Calculated properties

1. chromium sulfide CrS2, nanosheet: HSEsol electron affinity 4.94 eV
2. trigonal In3GaSe3S in P3m1, No. 156, (0001) plane strained biaxially by +2.4%: PBE+D3(BJ) cell volume per atom 28.2 A^3/atom
3. monoclinic MnPS3 in C2/m, No. 12, (001) plane strained biaxially by +1.5%: rev-vdW-DF2 cell volume per atom 20.4 A^3/atom
4. hexagonal intermetallic Zr6GaSn in P-6m2, No. 187: PBE (remark: doubtful: the average over energy may be far from the value at the Fermi level itself, and can even change the other way) DOS near EF (about ±0.2 eV) 0.644 states/eV per atom
5. trigonal Ca2GeO4 in P-3m1, No. 164: rigid-ion Morse (force field) cell volume per atom 14.2 A^3/atom; vs measured: Ca2GeO4 (Pnma): volume 14.46 Å³/atom (295 K, diffraction)
6. GeSi3O8 in C2/m: PBEsol average electron effective mass 0.44 m0
7. 4H-SiC, (0001) plane strained biaxially by +0.5%: PBE minimum optical phonon frequency ω_min at the Γ point (imaginary modes negative) 190.9 cm^-1
8. orthorhombic vanadium tantalum molybdenum oxide V2TaMoO8 in Cmmm, No. 65: SevenNet-0 (machine-learned potential) polycrystalline shear modulus in the Voigt-Reuss-Hill approximation 51.66 GPa, modulus of elasticity (Hill average) 141.7 GPa, polycrystalline Poisson's ratio ν (Hill average) 0.371, polycrystalline longitudinal elastic wave velocity vl 6.390 km/s, aggregate shear-wave velocity VS 2.889 km/s, Debye characteristic temperature from elastic data 431.8 K
9. trigonal Si2CGe in P3m1, No. 156, (0001) plane strained biaxially by -1%: PBEsol strain perpendicular to the (0001) plane 0.806 %
10. orthorhombic intermetallic Gd2Ir3Pb5 in Cmc2_1, No. 36: PBE+U E_form -0.21 eV atom⁻¹
11. trigonal indium aluminum gallium antimonide In4AlGaSb6 in P3m1, No. 156: PBE cell volume per atom 34.4 A^3/atom
12. monoclinic scandium indium nitride ScIn3N4 in Cm, No. 8, (001) plane strained biaxially by +1.6%: PBEsol longest Sc–X distance (X = first-shell neighbor) 2.114 angstrom, strain perpendicular to the (001) plane -1.651 %
13. Si2N2O in Cmc21: PBEsol unit-cell parameter a 8.956 angstrom, unit-cell edge length b 5.530 angstrom, lattice parameter c 4.878 angstrom, theoretical density 2.755 g/cm^3, average nearest-neighbor distance ⟨dNN⟩ 1.678 angstrom; vs measured: a = 8.872, b = 5.492, c = 4.849 Å (diffraction, on the paper's own axes), density 2.84 g/cm³ (sinoite, calculated density)
14. rhombohedral Li2Sr6SbAsO12 in R-3, No. 148, (11-20) plane strained biaxially by -1.6%: r2SCAN+SOC (remark: doubtful) hole effective mass (harmonic mean over directions) 2.013 m0
15. Sr2MnBiO6 in Fm-3m: PBEsol net magnetization 0.33 μB per atom
16. monoclinic zirconium titanium selenide ZrTiSe4 in P2/m, No. 10, (100) plane strained biaxially by -2.4%: PBE+D3(BJ) cell volume per atom 21.5 A^3/atom; vs measured: unstrained ZrTiSe4 (P2/m): volume 23.13 Å³/atom (diffraction)
17. W4GeSi7 in Amm2, at 2 GPa: MACE-MPA-0 (machine-learned potential) cell volume per atom 13.6 A^3/atom
18. La2MnAlO6 in P4/mmm: r²SCAN (remark: doubtful) DOS near EF (about ±0.2 eV) 0.074 states/eV per atom, electron spin polarization in an energy window around EF 98.35 %
19. trigonal scandium indium gallium nitride ScInGaN3 in P3m1, No. 156, uniaxial [1-100] strain of +2.25%: PBE strain energy Es 3.565 meV/atom, σ_uniaxial (tensile > 0) 3.712 GPa
20. RuCoGeSi in Pmn21: SevenNet-0 (machine-learned potential) bulk elastic modulus 154 GPa
21. rhombohedral strontium scandium titanium oxide SrSc2TiO6 in R32, No. 155, lattice fixed to that of BaSc2TiO6: r²SCAN average nearest-neighbor distance ⟨dNN⟩ 1.978 angstrom, average of the 3 shortest interatomic distances from the Sr site 2.384 angstrom
22. monoclinic SnGeS2 in Cm, No. 8, (001) plane strained biaxially by -0.75%: r²SCAN (remark: doubtful: it relaxed to a cell whose proportions differ from the given one's by over 8%) mean biaxial stress (tension positive) -0.355 GPa
23. Al in Fm-3m: EAM (force field) bulk elastic modulus 75 GPa; vs measured: bulk modulus 75.9 GPa (single crystal, from literature single-crystal elastic constants)
24. trigonal InGa2As2Sb in P3m1, No. 156: PBE+D3 E_form -0.19 eV atom⁻¹